Computed values

* CoNi2RhAl4 (Pmmm): SevenNet-l3i5 (machine-learned potential) (remark: without LO-TO splitting) maximum zone-center phonon frequency (no LO-TO splitting) 355 cm^-1
* hexagonal aluminium nitride (P63/mmc, no. 194), under uniaxial strain of +0.75% in the [11-20] direction: GGA-PBE (remark: without LO-TO splitting) maximum zone-center phonon frequency (no LO-TO splitting) 773 cm^-1 [measured: AlN (F-43m): highest zone-centre phonon = 646 cm⁻¹ (film, infrared spectroscopic ellipsometry)]
* tetragonal ordered Cd0.5Zn0.5Te (P-4m2, no. 115): PET-OMat-S (machine-learned potential) (remark: without LO-TO splitting) maximum zone-center phonon frequency (no LO-TO splitting) 162 cm^-1
* ScSbSeTe2, atomically thin sheet: GGA-PBE (remark: without LO-TO splitting) maximum zone-center phonon frequency (no LO-TO splitting) 238 cm^-1
* monoclinic AlGa2YN4 (Pm, no. 6): PET-OMAD-S+D3(BJ) (machine-learned potential) (remark: without LO-TO splitting) maximum zone-center phonon frequency (no LO-TO splitting) 736 cm^-1
* gamma-indium(II) selenide, under uniaxial strain of -1% in the [0001] direction: DFT-LDA (remark: without LO-TO splitting) maximum zone-center phonon frequency (no LO-TO splitting) 230 cm^-1 [measured: unstrained InSe (gamma (layered), R3m): highest zone-centre phonon = 227 cm⁻¹ (Raman)]
* trigonal ordered In0.5Al0.5P0.5As0.5 (P3m1, no. 156), ε_biax = -0.5% in the (0001) plane: SevenNet-0+D3(BJ) (machine-learned potential) (remark: without LO-TO splitting) maximum zone-center phonon frequency (no LO-TO splitting) 399 cm^-1
* orthorhombic PdSeS (Pca21, no. 29), ε_biax = +1.5% in the (001) plane: rVV10 (remark: without LO-TO splitting) maximum zone-center phonon frequency (no LO-TO splitting) 340 cm^-1